Calculated properties

Formula	Symmetry	Case	observed	Theory	Calculated energy band gap [eV]
Ac₂SiI₂	P3̄m1, No. 164	-	-	SCAN0	1.6
Na₆Si₂O₇	P2/c, No. 13	+2% biaxial strain parallel to (001), zero out-of-plane strain	-	GW (G0W0@r²SCAN)	5.9
HfTiSSe₃	Pm, No. 6	[010]–[100] shear strain: +4.5%	-	N12-SX	0.5
CaPdP	P6₃/mmc, No. 194	-	-	LDA	0.0
WPdTe₃Se	P3m1, No. 156	-	-	HSE06	0.0
CsCd₄Bi₃	P4/mmm, No. 123	-	-	HSE06	0.0
ZrNi2Ge	P63/mmc	+1.6% biaxial strain in the (0001) plane	-	r2SCAN	0.0
Sr₂Pd₄As₃	I4̄m2, No. 119	-	-	r²SCAN+rVV10	0.0
TiRuNiSi₃	Pm, No. 6	-	-	HSE06	0.0
CH4N2Se	P21212	at 1 GPa	-	DD-r²SCANH	4.9
Zr₃HfSb₂As₂	P6̄m2, No. 187	-	-	PBEsol	0.0
FeCoPd₆	P4/mmm, No. 123	-	-	LDA	0.0
Ga5Te6	C2/m	-	-	HSE12s	0.0
Sr2TiIrO6	C2/m	-	-	AM05	0.0
alpha-cristobalite GeO₂	-	-	GeO2 (amorphous): optical gap 5.6 eV (absorption edge, fused glass)	GW (G0W0@HSE06)	7.0
C₄H₁₂Br₄FeAs	F4̄3m, No. 216	at 3 GPa	-	mBEEF	1.6
PuGa	I4/mmm, No. 139	-	-	WC	0.0
tellurite (TeO₂)	-	-4.5% biaxial strain parallel to (001), zero out-of-plane strain	unstrained TeO2 (Pbca): optical gap 3.7 eV (optical absorption)	LDA	2.0
CsNa₂As	Pmmn, No. 59	-	-	M05-2X	2.6
Al4ZrGeS10	Amm2	-0.5% biaxial strain in the (100) plane	-	r2SCAN	0.9
Bi₂O₃	P31c, No. 159	-1.2% equibiaxial strain in (0001)	Bi2O3 (phase not stated): band gap 2.8 eV (n-type electrode)	r2SCAN	2.0
ramsdellite-type TiO₂	-	+2% equibiaxial strain in (100)	TiO2 (TiO2(B)): band gap 3.0 eV (n-type)	HSE12	4.5
Al₅Ga₃P₆Sb₂	Cm, No. 8	in the Al₅Ga₃As₆Sb₂ lattice	-	HSE06	1.0
Hg2Be3Se3Te2	Cm	+2% uniaxial strain along [010]	-	r2SCAN	1.0
chalcopyrite CuAlSe₂	-	-1.5% equibiaxial strain in (100)	unstrained CuAlSe2 (chalcopyrite, I-42d): band gap 2.67 eV	r2SCAN	1.6
Na₂AlFeO₄	P2/m, No. 10	-	-	PBEsol	0.3
TaP	Cmcm, No. 63	-	TaP (I41md): band gap 0 eV (metallic, no gap)	TM	0.0
NbRu₂Li	Fm3̄m, No. 225	-	-	PBEsol	0.0
Ga₂GeTe	Fdd2, No. 43	I4̄2d-ordered	-	r2SCAN	0.7
Sr2FeO4	I4/mmm	spins up-down-up-down	-	LDA+U	0.0
C₇H₁₀O₅	P2₁, No. 4	at 2 GPa	-	HSE06+D3(BJ)	6.2
C6FI2N3O6	C2	+2% uniaxial strain along [001]	-	HSE06+D3	3.2